| Crystal | Space group | experiment | Theory | Remark | Result |
|---|---|---|---|---|---|
| Ca2SrLi2 | I4/mmm, tetragonal | - | DFT-r2SCAN | - | magnetic moment per atom 0.00 μB/atom |
| CdPtB2O6 | R-3, rhombohedral | - | r2SCAN+rVV10 | - | magnetic moment per atom 0.00 μB/atom |
| TiFeBa2O6 | R-3m, rhombohedral | - | r2SCAN+U | - | volume per atom 13.4 Å³/atom |
| BaLi2Se2 | I4/mmm, tetragonal | - | DFT-r2SCAN | - | calculated smallest direct band-gap energy Eg,dir 2.12 eV |
| Co3LiSi2 | P-3m1, trigonal | - | DFT-r2SCAN | - | site magnetic moment (max.) 0.46 μB; net magnetization 0.00 T; absolute value of the spin polarization at EF 0.0 %; FM stabilisation energy against the most favourable competing order -11 meV per magnetic atom |
| NbCoRa2O6 | I4/mmm, tetragonal | - | r2SCAN+U | - | density ρ 8.30 g cm⁻³; energy relative to competing phases 42 meV per atom |
| ZrFeF6 | Fm-3m, cubic | - | DFT-r2SCAN | - | formation energy from the elements -3.39 eV atom⁻¹ |
| ZnCdNa2Sb2 | Pmc2_1, orthorhombic | - | DFT-PBE | - | volume per atom 25.9 Å³/atom |
| Ru2SnTeS2 | P2_1, monoclinic | - | DFT-PBE | - | magnetic moment per atom 0.00 μB/atom |
| WPbSrO5 | C2/m, monoclinic | - | DFT-r2SCAN | - | volume per atom 17.1 Å³/atom |
| MgSr2O2I2 | I4/mmm, tetragonal | - | HSEsol | - | calculated Eg 5.17 eV |
| SrO | Pm-3m | SrO (Fm-3m): band gap = 5.8 eV | DFT-PBE | - | calculated Eg 2.80 eV |
| SnSr | Cmcm, orthorhombic | volume = 34.25 Å³/atom (diffraction) | DFT-PBE | - | volume per atom 35.3 Å³/atom |
| PbTeO3 | P4_1, tetragonal | - | DFT-PBE | - | formation energy from the elements -1.09 eV atom⁻¹ |
| Zr3V2Ge3B | P63/mcm | - | DFT-r2SCAN | - | volume per atom 16.0 Å³/atom |
| TlMn2P2 | I4/mmm, tetragonal | - | DFT-r2SCAN | - | magnetic moment per atom 0.00 μB/atom |
| Ni2Cs7F11 | I4/mmm, tetragonal | - | r2SCAN+U | - | volume per atom 20.9 Å³/atom |
| Ag2MgNd | R-3m, rhombohedral | - | DFT-r2SCAN | 4f moments left out | magnetic moment per atom 0.00 μB/atom |
| VLuB4 | Cmmm, orthorhombic | - | DFT-r2SCAN | - | shear modulus of elasticity 210.1 GPa; Young's modulus E 479 GPa |
| BiInK2 | C2/c, monoclinic | - | DFT-r2SCAN | - | density ρ 4.16 g cm⁻³; cohesive energy 1.97 eV atom⁻¹; N(EF) 0.015 per eV per atom |
| Zn5Ni2Li | P4/mmm, tetragonal | - | DFT-r2SCAN | - | formation energy from the elements -0.18 eV atom⁻¹ |
| RuNiKF6 | P1, triclinic | - | DFT-r2SCAN | - | maximum spin polarization of the current over all directions 0.0 %; maximum altermagnetic spin splitting 0.00 eV; avg. altermagnetic splitting ΔE_avg 0.000 eV; altermagnetic (AM) stabilisation energy ΔE = min(E_non-AM) − min(EAM) -4.3 meV per magnetic atom |
| CrCsSe2 | Fd-3m, cubic | - | DFT-PBE | - | site magnetic moment (max.) 3.14 μB; net magnetization 0.33 T; FM stabilisation energy against the most favourable competing order 44 meV per magnetic atom |
| LiNiSbO4 | Imma | - | DFT-r2SCAN | - | calculated Eg 1.72 eV |